Computed values

Crystal & Symmetry & System & Theory & Remark & Result & expt. \\
\hline
second transition state in the aqueous oxidation of the Si-H bond of Si(SiH3)2F-H (a cluster model of silicon) by peracetic acid & - & 3 further explicit waters, etchant at 1 mol/L, multistep oxidation; at this point: H-O forms, Si-H breaks, O-O breaks and H transfer & B3LYP-D4/C-PCM & - & Si–H(leaving group) distance 1.591 Å; imaginary-mode frequency νi (magnitude) 563 cm^-1 & - \\
breakup of surface-bound TiNF2 into surface-bound TiF2 and N fragments on (100)-oriented, N/Ti-terminated TiN & - & - & RPBE//rev-vdW-DF2 & - & activation energy from the adsorbed reactant 2.88 eV & - \\
α-quartz SiO2 & P3221 & F on O's site next to Sn on Si's site, charge 0, spin 1/2, about C1 symmetry, nucleus: O with 1 Si at 1.59 Å and 1 Sn at 1.97 Å, 1.97 Å from the atom with the most spin & HSE06 hybrid DFT & - & p-orbital spin population in the atom's PAW sphere 0.080 electrons & - \\
Sb on Mo's site in free-standing monolayer 2H-MoS2 & - & - & dielectric-dependent range-separated hybrid r2SCAN & - & largest stable q (signed) 1 e; q_min (stable charge states) -1 e & - \\
clean C54 TiSi2(001) surface & - & C atom (in C3H9Si; bonded to 3 H and Si, and to Ti of the surface) of reacted SiHMe3 (split into C3H9Si (on Si and Ti) and H (on Si and Ti)), areal coverage of 0.64 per square nanometer & r2SCAN ΔSCF on r2SCAN+rVV10 geometries & not checked against measurements; the thin slab distorts; the surface is metastable, as it has a lower form; other products may be lower & core-level C 1s binding-energy shift (relative to C bonded to 3 H and Si in gaseous SiHMe3, after adding the adsorbate-free surface's work function) -1.54 eV; initial-state part of the C 1s shift (relative to C bonded to 3 H and Si in gaseous SiHMe3, after adding the adsorbate-free surface's work function) 1.05 eV; final-state (screening) part of the C 1s shift (relative to C bonded to 3 H and Si in gaseous SiHMe3, after adding the adsorbate-free surface's work function) -2.59 eV & - \\
Al2O3 (amorphous, 7.2 surface OH per nm²) & - & surface O atom (bonded to 3 Al, and to Ti of the adsorbate; 1.8 Å below the adsorbate-free surface's top heavy atom) beside intact adsorbed TiF4, areal coverage of 0.90 per square nanometer & r2SCAN+rVV10 & one small patch, and a learned potential made the glass; the surface is metastable, as it has a lower form; partly dissociated, with a bond stretched by over 18%; a bond of the surface opens & smallest bond length d(O–Al) 1.85 Å; longest O–Al bond length 1.94 Å; O–Ti bond length to the adsorbate 2.22 Å & - \\
Ir & Fm-3m & isolated 1.11 nm thick (111) slab, 5 atomic planes, ordered array of 7.8 F adatoms per nm² on the upper surface, at 300 K, current flow in the [10-1] direction & r2SCAN meta-GGA & not checked against measurements; for the clean film: its moments are unsure & G_bal/G_bal,clean along the same crystal direction 0.797 & - \\
GeO2(110) (rutile, clean surface) & - & surface Ge atom (bonded to 6 O; 1.1 Å below the surface's top heavy atom; one of 6 alike) & HSE06 ΔSCF on r2SCAN+rVV10 geometries & its lab check passed, but had no case like this; a 3p hole stands in for the 3d one & EB(Ge 3d5/2) (E_vac = 0, calibrated to one experimental line) 37.99 eV; Ge 3d5/2 binding energy shift relative to the substrate peak -0.76 eV & - \\
neutral C atom interacting with a neutral Au atom in vacuum & - & head-on impact, CM-frame energies, lowest electronic state obtained & scalar-relativistic ωB97M-V & not checked against measurements & turning-point distance for a collision energy of 1000 eV 0.4525 Å; turning-point distance for a collision energy of 3000 eV 0.3008 Å & - \\
free-standing (01-11) film of 6 cation layers cut from hexagonal (P-3m1) La2O3 & - & indexing cell 3.9 × 3.9 × 6.1 Å, surface cell 2×1, H2O coverage per face: 1 per 55 Å² & r2SCAN on r2SCAN+rVV10 geometries & not checked against measurements & energy relative to the bulk hexagonal (P-3m1) phase and free H2O at 0 K 79.2 meV per cation & - \\
one excess Mo atom in methyl-terminated silicate glass (SiCOH) having 2 methyl groups per 3 Si atoms & - & lowest-energy site per supercell, averaged over supercells & HSE06 on r2SCAN geometries & not checked against measurements; the glass is a bond-switching model & (2+/+) CTL above the VBM 2.56 eV; (+/0) CTL above the VBM 4.27 eV & - \\
cubic diamond (C) & - & interstitial platinum (Pt(i)) & r2SCAN with HSE06 band edges & a lower state may be missing & upper limit of the stable charge-state range 2 e & - \\
native oxide of tungsten, modeled as amorphous WO3 with 4.1 OH per nm² & - & bis(ethylcyclopentadienyl)ruthenium adsorbed on a full inhibitor layer of butylphosphonic acid (bound by BuPO3H2 + OH* → PC4H10O3* + H2O; 1.4 per nm²), less one molecule per cell,, supercell area of 1.46 nm² & transition-state theory on rev-vdW-DF2//r2SCAN+rVV10 & not checked against measurements; one patch of a glass that a learned potential made; with estimated vibrations & Arrhenius Ea for molecular desorption at 250 °C 1.08 eV; lg(k_des/s⁻¹), molecular desorption, T = 150 °C 5.4; lg(k_des/s⁻¹), molecular desorption, T = 250 °C 7.9; lg(k_des/s⁻¹), molecular desorption, T = 350 °C 9.5 & - \\
hcp Ti(0001) / C54 TiSi2(001) junction & - & named from the bottom of the stack upward, surface meshes matched 19:7, strained up to 0.9% to fit, 11° angle between close-packed rows of adjacent crystals, a and c taken as the shortest and longest axes & RPBE & the same calculation in r2SCAN missed its lab check; an idealized interface & work of adhesion of TiSi2 on Ti 3.28 J/m² & - \\
interface joining the (111) face of fcc iridium to the (110) face of CsCl-type RuAl & - & bottom-to-top order, commensurate at 15:8 surface unit cells, ≤1.7% strain, close-packed directions aligned & DFT (PBEsol) & the same calculation in r2SCAN missed its lab check; an idealized interface & work of adhesion of RuAl on Ir 5.01 J/m² & - \\
amorphous In-Zn oxide (In:Zn = 1:1) & - & Zn atom (bonded to 4 O; 3.93 Å from the defect) at an O vacancy (charge 0; the missing O was bonded to 3 In; nearest metals In at 1.8 Å, In at 1.9 Å, In at 2.7 Å, Zn at 3.0 Å and Zn at 3.3 Å) & HSE06 on r2SCAN geometries & such values missed their lab check; a learned potential made the glass & ⁶⁷Zn quadrupolar coupling constant C_Q -9.7 MHz & - \\
Ru(CH2CHCHCH2)(ads) → Ru(CH2CHCHCH)(ads) + H(ads) on Ru(0001) at an O precoverage of 11.8 nm⁻² & - & A = 1.02 nm² & RPBE//rev-vdW-DF2 & the barrier may be too high, as the path starts above the reactants' lowest state; it binds differently on the clean surface & coverage-induced shift of the transition-state energy from its clean-surface value, both relative to the gas phase 1.74 eV & - \\
amorphous In-Ga-Zn oxide (In:Ga:Zn = 10:1:1) & - & In atom (bonded to 5 O at 2.12 to 2.19 Å), defect-free, quenched sample 3 & LAK on r2SCAN geometries & such values missed their lab check, which had only other elements; a learned potential made the glass & ¹¹⁵In NMR quadrupolar coupling parameter C_Q 163 MHz & - \\
wurtzite ZnO with Na on 8.33% of the cation sites and Al on 8.33% of the cation sites & - & stress-free, one quasi-random Zn40Na4Al4O48 cell & r2SCAN+rVV10 & not checked against measurements & thickness-mode electromechanical coupling coefficient kt² 10.0 % & - \\
Cu-Hf-In compound Cu2HfIn & Fm-3m & - & RPBE & - & lattice parameter a 6.4775 Å & a = 6.351 Å (single crystal, single-crystal X-ray diffraction) \\
Si & - & oxygen–carbon defect pair (O(i)–C(i)), charge 0, atom: O with 3 Si at 1.75 to 1.86 Å, part of the defect & PBEsol ΔSCF on r2SCAN geometries & such values missed their lab check; one k-point can split like atoms by about 0.3 eV & O 1s BE shift referenced to the O_i defect with charge 0 1.40 eV & - \\
gaseous AlCl(NEt2)⁺ & - & cation of: chloro(diethylamido)aluminium & ωB97M-V//ωB97X-D3(BJ) & - & 2S+1 (ground state) 1 & - \\
*TaCl5 → *TaCl4 + *Cl on Al3Ta(110) (Al-terminated) & - & - & optB88-vdW//rev-vdW-DF2 & this method puts whole depositions too far uphill; the program warned about an electronic state & reaction energy with each species adsorbed separately -0.94 eV & - \\
gaseous SiF3Br & - & name: bromotrifluorosilane & r2SCAN-D4//ωB97X-D3(BJ) & this method's mean absolute error is over its lab check's limit & vertical ionization energy 11.99 eV & - \\